DFT results

| formula | space group | system | method | remark | result | measured |
|---|---|---|---|---|---|---|
| VMo2 | Cmcm | - | r2SCAN | - | a-axis length 3.092 Å; unit-cell parameter b 13.11 Å; unit-cell edge length c 4.373 Å; density ρ 9.101 g/cc; mean nearest-neighbour distance 2.654 Å; smallest interatomic separation 2.642 Å | - |
| O3Sn2 | R-3 | - | LDA | doubtful | electron effective mass m* 1.00 m₀ | - |
| B2Hf | P-3m1 | point defect Al_B, 1 in 36 | MN15-L | - | density of electronic states g(E) within roughly 0.4 eV on either side of the Fermi level 0.091 states/eV per atom | - |
| NiPS | P21/c | - | PBEsol | - | volume 14.0 Å^3/atom | NiPS (P213): volume = 14.16 Å³/atom (diffraction) |
| AgCu2Ni | R3m | - | PBEsol | without LO-TO splitting | ω_max(Γ) 269 cm⁻¹ | - |
| Al3Cu3Ni (11-20) | R3m | 5.4 Å film | HSE06 | - | workfunction 4.02 eV | - |
| Ti2Pt2InBi | I-42d | (110) surface, 4.4 Å film | rMS-RPBEl | doubtful: it includes the strain energy of another functional's geometry | specific surface energy 1.34 J/m² | - |
| ordered W0.4Mo0.6SSe | Cm | sheet, 2 layers | HSE06+D3(BJ) | - | theoretical E_gap 1.63 eV | - |
| Al10Ge2O19 | Cmc2_1 | point defect F_O (site 15 of 15), 1 in 38 | SCAN+rVV10 | - | net spin magnetic moment per cell 1 μB; largest atomic spin magnetic moment 0.342 μB | - |
| AsBBaIr2 | I4mm | - | r2SCAN | - | a-axis length 3.994 Å; unit-cell edge length c 12.17 Å; density ρ 10.40 g/cc; mean nearest-neighbour distance 2.437 Å; smallest interatomic separation 2.135 Å | - |
| CoCuInSc (110) | F-43m | 8.8 Å film | r2SCAN | doubtful: it includes the strain energy of another functional's geometry | specific surface energy 1.51 J/m² | - |
| Rh2PdSi2 | P4/mbm | neutral Pd vacancy, 30-atom cell | PBEsol | - | density of electronic states g(E) within roughly 0.4 eV on either side of the Fermi level 0.371 states/eV per atom | - |
| As8Ge2PbSnZn4 | C2 | - | r2SCAN | - | volume 24.2 Å^3/atom | - |
| RhAuIn4 | P4/mmm | (101) surface, 3.7 Å film | PBEsol | - | density of electronic states g(E) within roughly 0.2 eV on either side of the Fermi level 0.643 states/eV per atom | - |
| CsCrSe2 | R-3m | Cl substituting for Se, 1 in 14 | r2SCAN | - | substitutional energy -0.33 eV | - |
| LiCrCoIO6 | R3 | - | PBEsol | doubtful | largest atomic spin magnetic moment 2.549 μB | - |
| Fe4Mn (0001) | R-3m | 12.1 Å film | PBEsol | - | magnetic moment per atom 1.89 Bohr magnetons per atom | - |
| fcc Co (111) | - | 6.0 Å film | PBEsol | - | workfunction 5.16 eV | Co (fcc, Fm-3m): work function = 5 eV |
| BaV3O8 | R-3 | - | HSE06 | doubtful: the cell isn't fully relaxed | largest atomic spin magnetic moment 0.843 μB | - |
| PdCuSn2 | P-3m1 | - | MACE-MPA-0 (machine-learned potential) | - | formation energy from the elements -0.27 eV atom⁻¹ | - |
| AuCuPd6V | Cm | - | SevenNet-l3i5 (machine-learned potential) | - | polycrystalline transverse sound velocity 1.982 km/s; elastic Debye temperature θ_D 269.1 K | - |
| AlNb5Sn2 (101) | I4/mcm | 4.6 Å film | r2SCAN | - | specific surface energy 1.79 J/m² | - |
| Au4Ge4La3Y | C2/m | - | PBEsol | - | formation energy from the elements -0.89 eV atom⁻¹ | - |
| CoZnZr2 | P4/mmm | point defect Nb_Zr, 1 in 16 | PBEsol | - | a-axis length 3.207 Å; unit-cell edge length c 6.458 Å; mean distance between the dopant and its 14 nearest neighbours 2.924 Å; volume change per atom -0.722 % | - |
| Ba2O5Ti2 | P4/mmm | neutral point defect V_Ti, 36-atom cell, from the pure elements | HSE06 | doubtful: it includes the strain energy of another functional's geometry | defect formation enthalpy ΔH_f 2.52 eV | - |
| In2NP | P3m1 | point defect Ge_In (site 2 of 6), 1 in 18 | r2SCAN | doubtful | substitutional energy -0.12 eV | - |
| K2PdTe2 | Immm | - | HSE06 | doubtful: it includes the strain energy of another functional's geometry | formation energy from the elements -0.97 eV atom⁻¹ | - |
| Co2Pt2Ni3 | R3m | - | SevenNet-l3i5 (machine-learned potential) | - | formation energy from the elements 0.04 eV atom⁻¹ | - |
| Li8N2Te | I4_1md | point defect P_Te, 1 in 4 | r²SCAN+D3(BJ)-ATM | - | substitutional energy 2.15 eV | - |
| Bi2In3Sr2 (100) | C2/m | 11.2 Å film | MS1 | doubtful: it includes the strain energy of another functional's geometry | specific surface energy 0.42 J/m² | - |
| Ag3AuC8K4 | Fmmm | - | rMS-RPBEl | - | electron effective mass m* 0.39 m₀ | - |
| Al2As3Ga (10-10) | P6_3mc | 6.9 Å film | PBEsol | - | specific surface energy 0.66 J/m² | - |